## ScSbF6 (space group C2/m, monoclinic)
r2SCAN meta-GGA results
volume: 17.8 Å³ per atom

## ZrNi4Ag (space group F-43m), +1.2% biaxial strain in the (001) plane
DFT (PBEsol) results
volume: 12.9 Å³ per atom

## Ga3B4P7 (space group I-4m2, tetragonal)
r2SCAN meta-GGA results
volume: 15.0 Å³ per atom

## WSn3S6Te2 (space group P3m1, trigonal)
rVV10 results
volume: 24.3 Å³ per atom

## Mg3BN3 (space group P63/mmc), +0.5% biaxial strain in the (11-20) plane
r2SCAN meta-GGA results
volume: 12.4 Å³ per atom
lab value: unstrained Mg3BN3 (P63/mmc): volume = 12.46 Å³/atom (diffraction)

## stannite Cu2CdSnTe4, +0.75% uniaxial strain along [100]
r²SCAN+rVV10 results
volume: 29.8 Å³ per atom

## Nb2WCN2 (space group Pm)
HSE06 hybrid DFT results
volume: 10.6 Å³ per atom

## Mo2IrAl9 (space group P312)
MS-PBEl results
volume: 15.1 Å³ per atom

## Nb2PtAl3 (space group P6_3/mmc, hexagonal)
r²SCAN+rVV10 results
volume: 15.6 Å³ per atom

## ordered Cs0.5K0.5NaTe (space group P4mm, tetragonal), +1.2% biaxial strain in the (110) plane
r2SCAN meta-GGA results
volume: 38.9 Å³ per atom

## Ga2SbB2P5 (space group Cm, monoclinic)
DFT (PBEsol) results
volume: 18.9 Å³ per atom

## La2Ag3Si (space group Pmm2, orthorhombic)
AM05 results
volume: 23.0 Å³ per atom

## WAlS4 (space group C2/m)
rev-vdW-DF2 results
volume: 18.4 Å³ per atom

## HfTiNbN3 (space group I4mm, tetragonal), at 4.5 GPa
DFT (PBEsol) results
volume: 10.4 Å³ per atom

## FrRb2TaO4 (space group I-42m)
r²SCAN+D3(BJ)-ATM results
volume: 23.5 Å³ per atom

## Ru2Rh (space group I4/mmm, tetragonal)
DFT (PBEsol) results
volume: 13.4 Å³ per atom

## In2AlP2As (space group Cm, monoclinic), at 2 GPa
SevenNet-0+D3(BJ) (machine-learned potential) results
volume: 23.8 Å³ per atom

## Ta3Nb3As3Sb2P (space group C2, monoclinic), at 6 GPa
PET-MAD-S 1.6 (machine-learned potential) results
volume: 17.8 Å³ per atom

## Zr3SnO8 (space group P-43m, cubic)
r2SCAN meta-GGA results
volume: 11.2 Å³ per atom

## rocksalt cadmium selenide, -2% biaxial strain in the (001) plane
optB88-vdW results
volume: 23.0 Å³ per atom
lab value: unstrained CdSe (P63mc): volume = 28.05 Å³/atom (diffraction)

## CaTl2I4 (space group C2/m, monoclinic), at 3 GPa
DFT-LDA results
volume: 32.6 Å³ per atom

## MgScCu3Ag (space group R3m, rhombohedral)
r²SCAN+SOC results
volume: 15.5 Å³ per atom

## Ga3B2As4Sb (space group R3m)
r2SCAN meta-GGA results
volume: 20.0 Å³ per atom

## t-zirconium dioxide, +2% biaxial strain in the (100) plane
DFT (PBEsol) results
volume: 11.4 Å³ per atom
lab value: unstrained ZrO2 (P42/nmc): volume = 11.13 Å³/atom (diffraction)

## FeNbF6 (space group Fm-3m, cubic), -0.5% biaxial strain in the (001) plane
r2SCAN meta-GGA results
volume: 15.9 Å³ per atom
lab value: unstrained FeNbF6 (R-3): volume = 14.92 Å³/atom (diffraction)

## GaPGeS (space group P3m1, trigonal)
HSE06+D3(BJ) results
volume: 20.9 Å³ per atom

## PbGe (space group Pmma, orthorhombic)
r2SCAN meta-GGA results
volume: 31.9 Å³ per atom

## ZrPt2Zn (space group Fm-3m, cubic)
optB88-vdW results
volume: 16.9 Å³ per atom

## rocksalt zinc(II) oxide, -0.75% uniaxial strain along [001]
rigid-ion Morse (force field) results
volume: 9.0 Å³ per atom
lab value: unstrained ZnO (P63mc): volume = 11.90 Å³/atom (298 K, diffraction)

## AlRhF6 (space group R-3)
HSE06 hybrid DFT results
volume: 11.6 Å³ per atom

## MgZnAl (space group Imma, orthorhombic)
DFT (PBEsol) results
volume: 17.3 Å³ per atom

## Ag3InSnBi (space group R3, rhombohedral)
MACE-MPA-0 (machine-learned potential) results
remark: doubtful
volume: 23.5 Å³ per atom